DFT results

MnRuAl [P4/nmm, No. 129] by rMS-RPBEl → formation energy per atom -0.24 eV/atom
NaF2H [P63/mmc] by TM → formation energy per atom -2.22 eV/atom; vs measured: NaF2H (R-3m): formation enthalpy = -920.5 kJ/mol, or -2.385 eV/atom (298.15 K, evaluated thermochemical table)
Y2Pt3PdAl2 [P3m1, No. 156] by r2SCAN → formation energy per atom -1.21 eV/atom
Zr2TiSe4Te2 [C2/m, No. 12] by r²SCAN+D3(BJ) → formation energy per atom -1.29 eV/atom
KAg2YCl6 [R-3, No. 148] by rVV10 → formation energy per atom -1.66 eV/atom
Hf2TaMoC4 [I4/mmm, No. 139] by HSE06 (remark: doubtful: it includes the strain energy of another functional's geometry) → formation energy per atom -0.67 eV/atom
NTe2O [P-1, No. 2] by r²SCAN+D3(BJ) → formation energy per atom 0.15 eV/atom
RbVCl6 [C2/m, No. 12] by WC (remark: doubtful: it includes the strain energy of another functional's geometry) → formation energy per atom -1.28 eV/atom
Li2ZnCl4 [P-42m, No. 111] by SG4 → formation energy per atom -1.47 eV/atom
TiSe3 [P2_1/m, No. 11] by r²SCAN-L (remark: doubtful: it includes the strain energy of another functional's geometry) → formation energy per atom -0.90 eV/atom
MoPt [Pmma, No. 51] by r2SCAN → formation energy per atom -0.35 eV/atom
SnVS3Se [P3m1, No. 156] by HSE06+D3(BJ) → formation energy per atom -0.55 eV/atom
MgZn3S2Se2 [R3m] by PBEsol → formation energy per atom -0.69 eV/atom
ZrTiIr [Imma, No. 74] by PBEsol → formation energy per atom -0.78 eV/atom
In2As2STe5 [R3m, No. 160] by rVV10 → formation energy per atom -0.16 eV/atom
Ta2MoCu6Al3 [Cmmm] by MACE-MPA-0 (machine-learned potential) → formation energy per atom -0.10 eV/atom
Li2InAlS2Se2 [C2, No. 5] by PBEsol+D3(BJ) (remark: doubtful: it includes the strain energy of another functional's geometry) → formation energy per atom -1.04 eV/atom
Nb2Si3C5 [R3m, No. 160] by r2SCAN → formation energy per atom -0.11 eV/atom
BaCu2Te2 [I4/mmm, No. 139] by r2SCAN → formation energy per atom -0.82 eV/atom
TaSiP [P4/nmm, No. 129] by SG4 → formation energy per atom -0.77 eV/atom
Cd2Hg2Se3Te [P3m1, No. 156] by r²SCAN+rVV10 → formation energy per atom -0.41 eV/atom
MgLiTe2 [Amm2, No. 38] by PET-MAD-S 1.6 (machine-learned potential) → formation energy per atom -0.79 eV/atom
Sc2ZnIn [P4/mmm] by HSE06 → formation energy per atom -0.47 eV/atom
In3Ga2P4Sb [R3m, No. 160] by N12 → formation energy per atom -0.16 eV/atom
Sc6PtAuIn4 [I4/mmm] by r²SCAN+rVV10+SOC → formation energy per atom -0.74 eV/atom
SnGe2SiO8 [C2/m, No. 12] by LDA (remark: doubtful: it includes the strain energy of another functional's geometry) → formation energy per atom -2.30 eV/atom
Ba2AlBiO6 [Fm-3m, No. 225] by RPA@r²SCAN → formation energy per atom -2.49 eV/atom
Ba2Pb2As2O [I4/mmm, No. 139] by PBEsol → formation energy per atom -0.94 eV/atom
ZrSnSSe3 [Cm, No. 8] by PET-OMat-S+D3(BJ) (machine-learned potential) → formation energy per atom -0.94 eV/atom
HfVNi2Ge4 [P4mm] by HSE06 (remark: doubtful) → formation energy per atom -0.43 eV/atom
LaMn2Ge2N [Cmmm] by PBEsol → formation energy per atom -0.61 eV/atom
RbAgH2Br4 [I222] by r²SCAN+D3(BJ) → formation energy per atom -0.88 eV/atom